Computed values

CaY₂Co₄Ga₂ (space group C2/m, no. 12) by DFT-r2SCAN → V/N 18.5 A^3/atom
Rh₃Zn₂Ga (space group P4/mmm, no. 123) by DFT-r2SCAN → resistivity–mean free path product along the worst axis 12.7 ×10⁻¹⁶ Ω m²
Cu3V2O9(O2) (space group C2/m) by DFT-r2SCAN → electron effective mass along [010] 0.99 m_0, conduction-band effective mass along a 3.3 m_0
CaAg₂Ga₃ (space group C2/m, no. 12) by DFT-r2SCAN → resistivity–mean free path product along the worst axis 21.9 ×10⁻¹⁶ Ω m²
Ca₃La₃Ge₄ (space group Amm2, no. 38) by DFT-r2SCAN → resistivity–mean free path product along the worst axis 141 ×10⁻¹⁶ Ω m²
Nb₅Ga₃ (space group I4/mcm, no. 140) by DFT-r2SCAN → resistivity–mean free path product along the worst axis 33.3 ×10⁻¹⁶ Ω m²
CaLa3Bi2 (space group P-4m2) by r2SCAN+rVV10 → normalized volume derivative of the magnetic moment, (V/M)(dM/dV) 0.64, bulk modulus 47.6 GPa
SrCo₂Sb₂ (space group I4/mmm, no. 139), Sb-121 Mossbauer data by DFT-r2SCAN → Sb IS vs. InSb 1.39 mm/s, Sb Mössbauer quadrupole coupling constant e²qQ -8.97 mm/s, Vzz at the Sb nucleus 20.5 ×10²¹ V/m², η of the EFG at Sb 0.00
Y₆MgNi₂ (space group Immm, no. 71) by DFT-r2SCAN → plasma frequency 1.58 eV, root mean square (RMS) electron velocity on the Fermi surface 1.49 ×10⁵ m/s, interconnect figure of merit ρλ 32.0 ×10⁻¹⁶ Ω m², minimum plasma frequency 1.53 eV, largest principal plasma frequency 1.66 eV, resistivity × MFP along the best axis 30.1 ×10⁻¹⁶ Ω m²
LaPdIn₅ (space group P4/mmm, no. 123) by DFT-r2SCAN → elastic modulus c11 117 GPa, elastic modulus c12 35.1 GPa, elastic modulus c13 43.8 GPa, elastic modulus c33 113 GPa, elastic modulus c44 26.6 GPa, elastic modulus c66 33.0 GPa
FePd₃Pt₂ (space group Cmmm, no. 65) by DFT-r2SCAN → magnetic moment per atom 0.83 Bohr magnetons per atom
BaEr2Te4 (space group Pnma) by r2SCAN+rVV10 → Vzz at the Ba nucleus 1.42 ×10²¹ V/m², η of the EFG at Ba 0.34, unsigned quadrupole coupling constant (QCC) of Ba 8.09 MHz, highest ν_NQR(Ba) 4.12 MHz
KIn₃O₂F₆ (space group P-3m1, no. 164) by DFT-r2SCAN → O 2p electron count per atom (filled states) 5.0, normalized first moment of the occupied O 2p projected density of states about the VBM -1.06 eV, F 2p electron count per atom (filled states) 5.6, normalized first moment of the occupied F 2p projected density of states about the VBM -2.70 eV
BaPtWO₆ (space group P312, no. 149) by DFT-HSE06 → calculated minimum vertical gap between the valence and conduction bands 3.33 eV, calculated band-gap energy (incl. SOC) 3.03 eV, calculated minimum direct band gap with spin-orbit coupling 3.04 eV
Rb₂Sc₂Bi₂S (space group I4/mmm, no. 139) by r2SCAN+rVV10 → mean Rb Bader volume 32.1 Å3, mean Sc Bader volume 12.5 Å3, mean Bi Bader volume 56.1 Å3, mean S Bader volume 26.9 Å3
RaPtH₆ (space group R-3m, no. 166) by r2SCAN + SOC → ΔSO 0.86 eV, VB spin splitting 0.00 meV, spin-splitting coefficient αVB 0.00 eV Å, conduction-band spin splitting 0.00 meV, spin-splitting parameter α of the conduction band 0.00 eV Å
Cu₂CdI₂Br₂ (space group P2, no. 3) by r2SCAN+rVV10 → Vzz at the Cd nucleus -1.46 ×10²¹ V/m², η of the EFG at Cd 0.79, Vzz at the I nucleus -26.1 ×10²¹ V/m², η of the EFG at I 0.65, unsigned quadrupole coupling constant (QCC) of I 434 MHz, highest ν_NQR(I) 121 MHz
Mn₃Fe₂Ge₃ (space group P6₃/mcm, no. 193) by DFT-r2SCAN → Mn atomic magnetic moment μ(Mn) 3.45 μB, Fe atomic magnetic moment μ(Fe) 2.38 μB, Ge atomic magnetic moment μ(Ge) -0.14 μB
Sc₃Ir₂Ag (space group P4/mmm, no. 123) by DFT-r2SCAN → elastic modulus c11 232 GPa, elastic modulus c12 83.4 GPa, elastic modulus c13 96.9 GPa, elastic modulus c33 163 GPa, elastic modulus c44 65.7 GPa, elastic modulus c66 53.0 GPa
A-type holmia by DFT-r2SCAN (remark: 4f levels left out) → pressure coefficient of the band gap dE_g/dP 12.1 meV/GPa, calculated band-gap deformation potential dE_g/d ln V -1.89 eV, calculated dE_g^dir/d ln V -7.40 eV, bulk modulus 156 GPa [experiment: Ho2O3 (Ia-3): bulk modulus = 155 GPa (powder, equation of state)]
Y₃Ir₂PtIn₂Sn (space group Amm2, no. 38) by DFT-r2SCAN → ΔHf -0.93 eV atom⁻¹
PdSnSe4 (space group P2/m) by r2SCAN+rVV10 → V/N 23.1 A^3/atom
(NH4)2Be2NiF8·6H2O (space group P21/c) by r2SCAN+U+rVV10 shifted to the HSE06 gap → direct-transition absorption onset at α = 1 × 10⁴ cm⁻¹ 7.47 eV, calculated absorption onset energy minus bandgap 0.94 eV, direct-transition absorption onset at α = 10 × 10⁴ cm⁻¹ 8.14 eV, direct absorption coefficient at 589 nm 0.00 per μm, theoretical maximum power conversion efficiency of a 0.5 μm thick solar cell from direct absorption 0.0 %
ZnCrSnF₆ (space group Cc, no. 9) by r2SCAN+U → conduction-band density-of-states effective mass 0.95 m_0, conduction-band effective DOS at 300 K 2.3e+19 cm^-3, ΔE to next CB (same spin) 0.37 eV, E_CBM(opposite spin) − E_CBM 0.21 eV, effective mass (holes) 34 m_0, effective hole mass for density of states calculations 10 m_0